DFT results

Ni3V2O8 (Cmce) by r2SCAN+U => atomic volume 10.7 A^3/atom [expt.: volume = 10.70 Å³/atom (299 K, diffraction)]
Ag5NiCl12 (P-1) by r2SCAN+U => atomic volume 24.3 A^3/atom
ReZrBa2O6 (No. 140) by r²SCAN => atomic volume 14.0 A^3/atom
CdAsO2Br (No. 1) by HSE06+D3 => atomic volume 18.8 A^3/atom
LaSb (No. 216) by PBE => atomic volume 48.3 A^3/atom [expt.: LaSb (Fm-3m): volume = 34.17 Å³/atom (diffraction)]
V4CrO6 (No. 1) by r2SCAN+U => atomic volume 10.2 A^3/atom
Rb2ZnFeO4 (I-4) by PBE => atomic volume 16.7 A^3/atom
CoPbCl4 (No. 122) by r2SCAN+U => atomic volume 28.1 A^3/atom
CsV2F6 (Imma) by r²SCAN => atomic volume 16.0 A^3/atom
LuOCl (Pmmn) by r2SCAN+D4 => atomic volume 20.8 A^3/atom
PCl8Br (No. 1) by r2SCAN+D4 => atomic volume 31.8 A^3/atom
Zn2MgS3 (No. 36) by r²SCAN => atomic volume 20.6 A^3/atom
double perovskite WCaSr2O6 (No. 14) by PBE => atomic volume 14.2 A^3/atom [expt.: volume = 13.84 Å³/atom (293 K, diffraction)]
Rb5Tl2In2I9 (P-6m2) by r²SCAN => atomic volume 47.5 A^3/atom
HoTlTe2 (No. 166) by PBE => atomic volume 35.0 A^3/atom
EuRhAlH (P4/nmm) by r²SCAN => atomic volume 16.9 A^3/atom
NaCuV2Cl6 (R3) by r2SCAN+U => atomic volume 22.3 A^3/atom
YMgCu (P-62m) by PBE => atomic volume 21.5 A^3/atom
HfCs2F6 (No. 164) by PBE => atomic volume 21.1 A^3/atom [expt.: volume = 19.65 Å³/atom (diffraction)]
V9Ir3Si4 (I-42m) by r²SCAN => atomic volume 12.9 A^3/atom
V2MnHgO6 (No. 141) by r2SCAN+U => atomic volume 21.8 A^3/atom
Li2ClF (No. 166) by r²SCAN => atomic volume 12.3 A^3/atom
PbNiO3 (R3c) by HSE06 => atomic volume 11.7 A^3/atom
Li2UN2 (I41/amd) by PBE => atomic volume 11.5 A^3/atom